Y6Si2SbTe3 (P-1), V_{Si}^× center, 36-atom cell | r2SCAN+SOC | electronic density of states near the Fermi level (within about 0.4 eV): 0.315 states/eV per atom
Ga2S2Te (I41md), Br_{Te} center, 1 in 6 | r2SCAN+D3(BJ) (remark: doubtful: it includes the strain energy of another functional's geometry) | energy of substitution: 0.64 eV
Au5Hf(100) (Cmmm), 13.0 Å film | r²SCAN | WF: 4.85 eV
CuSr2(101) (I4/mcm), 12.9 Å film | r2SCAN+SOC | WF: 2.51 eV
CdPdLa (P-62m) | MGGAC | electronic density of states near the Fermi level (within about 0.2 eV): 0.683 states/eV per atom
wolframite-type NiMoO4 (P2/c) | optPBE-vdW (remark: not the ground state) | calculated widest gap in the density of states around E_F: 0.386 eV | calculated HOMO-LUMO energy gap ΔE_HL: 0.386 eV [experiment: band gap 1.7 eV (polycrystal, 295 K, optical reflectance edge)]
FeAlO4 (I41md) | PET-OMat-S (machine-learned potential) (remark: not the ground state) | mean atomic volume: 9.8 Å3/atom
cinnabar-type HgSe (P3221), Pt substituting for Hg, 1 in 12 | vdW-DF-C09 (remark: doubtful: it includes the strain energy of another functional's geometry) | energy of substitution: 0.96 eV
Sr2Sb2O2S3 (C2/m) | HSE06 | calculated widest gap in the density of states around E_F: 1.647 eV | calculated HOMO-LUMO energy gap ΔE_HL: 1.647 eV [experiment: Sr2Sb2O2S3 (P21/c): band gap 2.44 eV (powder, diffuse reflectance)]
Au2RbCs3P2 (Pm), Au_{Cs}^× center (site 1 of 3), 32-atom cell | B3PW91 | calculated widest gap in the density of states around E_F: 1.862 eV | calculated HOMO-LUMO energy gap ΔE_HL: 1.862 eV
Ga2Pt2CaBa(11-20) (P-3m1), 6.6 Å film | PBEsol | γ_surf: 0.95 J/m2
TiHf3Sr4O12 (P-1), N_{O} center (site 5 of 6), 1 in 24 | r²SCAN | calculated HOMO-LUMO energy gap ΔE_HL: 1.277 eV
AlAgCo2 (P-6m2) | PBEsol (remark: doubtful) | largest single-site spin moment (m_max): 0.856 μB
SnZrS4 (P1), Ga_{Sn} center (site 1 of 2), 1 in 4 | rVV10 | electronic density of states near the Fermi level (within about 0.4 eV): 0.390 states/eV per atom
In2Sc6O (Fm-3m) | PBEsol | formation enthalpy: -1.01 eV per atom
B6N5P (Pmm2) | vdW-DF3-opt2 | calculated widest gap in the density of states around E_F: 0.436 eV | calculated HOMO-LUMO energy gap ΔE_HL: 0.436 eV
SrMgPt2Si2 (P-3m1), neutral Si vacancy, 54-atom cell | r2SCAN+SOC | electronic density of states near the Fermi level (within about 0.4 eV): 0.375 states/eV per atom
GaInIr2(110) (P4/mmm), 12.6 Å film | HSE12s+SOC | WF: 4.80 eV
Sn3SeTe2(11-20) (P-3m1), 6.5 Å film | r²SCAN | ⟨d_NN⟩: 2.968 Å | distance between the top and bottom atomic planes of the slab: 4.283 Å | smallest interatomic separation: 2.791 Å
RhTi2C (R-3m) | SCAN+rVV10 | electronic density of states near the Fermi level (within about 0.2 eV): 0.604 states/eV per atom | mean magnitude of the group velocity on the Fermi surface: 3.384 10⁵ m/s
AuNi2La2(110) (Cmmm), 11.3 Å film | r2SCAN+rVV10 | calculated band gap: 0.00 eV
CaPt2Ga2 (P4/nmm), (100) surface, 4.1 Å film | r2SCAN+rVV10 | γ_surf: 1.27 J/m2
AlNaSe2(010) (C2/c), 13.2 Å film | r²SCAN | calculated band gap: 3.43 eV
VSCl (C2/m) | LDA (remark: doubtful: it includes the strain energy of another functional's geometry) | formation enthalpy: -1.28 eV per atom